Simulation summary

With PBE, we obtain for ordered Hf$_{0.8}$Zr$_{0.2}$N (R$\bar{3}$m, #166) ((0001) in-plane biaxial strain of -1.5%) a volume of 11.5 Å³/atom.
With MEAM (force field), we obtain for Cu (+1.6% biaxial (001) strain at constant perpendicular cell length) an energy relative to the unstrained cell of 5.404 meV/atom and a mean in-plane stress, positive in tension of 4.404 GPa.
With PBE+D3(BJ), we obtain for W2ZrS6 (P3m1) (-1.5% biaxial strain in the (0001) plane) (remark: doubtful) a density of states within about 0.2 eV of the Fermi level of 0.132 states/eV per atom.
Calculations on ordered PbZr$_{0.5}$Ti$_{0.5}$O$_{3}$ (Amm2, #38) (-1% strain applied along the [100] axis) with PBEsol yield a longest distance from Pb to its first shell of neighbours of 2.968 Å and a mean transverse strain of 0.466 %.
Calculations on ordered InTa$_{0.5}$Nb$_{1.5}$Ge$_{2}$Sb (I4mm, #107) with WC yield a volume of 19.2 Å³/atom.
Calculations on a two-dimensional structure of InSbSe$_{2}$Te with MACE-MPA-0 (machine-learned potential) yield an energy of formation of -0.31 eV/atom.
Calculations on InAgO (Pma2, #28) with optB88-vdW yield an energy of formation of -0.50 eV/atom.
With PBE, we obtain for WSiC$_{2}$ (I$\bar{4}$2d, #122) a density of states within about 0.2 eV of the Fermi level of 0.630 states/eV per atom.
Calculations on AlB3N4 (P-6m2) (at 0.5 GPa) with GFN1-xTB (tight binding) yield a volume of 11.5 Å³/atom.
With PET-OMat-S (machine-learned potential), we obtain for HfSiSe (P4/nmm, #129) ((001) in-plane biaxial strain of -1%) (remark: doubtful: it relaxed to a cell whose proportions differ from the given one's by over 8%) an energy relative to the unstrained cell of 0.268 meV/atom and a mean in-plane stress, positive in tension of -0.162 GPa.
Calculations on FeCo$_{2}$ (P$\bar{6}$m2, #187) ((0001) in-plane biaxial strain of +1.2%) with PBEsol (remark: doubtful) yield a spin polarisation near the Fermi level of -0.52 % and a mean in-plane stress, positive in tension of 4.518 GPa.
Calculations on In$_{2}$Al$_{2}$N$_{3}$As (Pm, #6) (+2.25% shear, axes [100] and [010]) with PET-MAD-S 1.6 (machine-learned potential) yield an energy relative to the unstrained cell of 1.297 meV/atom and a shear stress of 1.185 GPa.
Calculations on Cd$_{4}$Zn$_{2}$SSe$_{5}$ (P3m1, #156) with LDA yield a calculated smallest direct gap of 0.395 eV.
With PBEsol, we obtain for HfSiO$_{4}$ (C2/m, #12) a volume of 12.0 Å³/atom. As measured, HfSiO4 (I41/amd) has a volume of 10.73 Å³/atom (diffraction).
Calculations on La$_{3}$Sc$_{3}$In$_{2}$C$_{2}$ (P$\bar{4}$m2, #115) with PBEsol yield an energy of formation of -0.41 eV/atom.
With PBE+U, we obtain for BaVGe2O7 (Cmcm) a volume of 15.1 Å³/atom.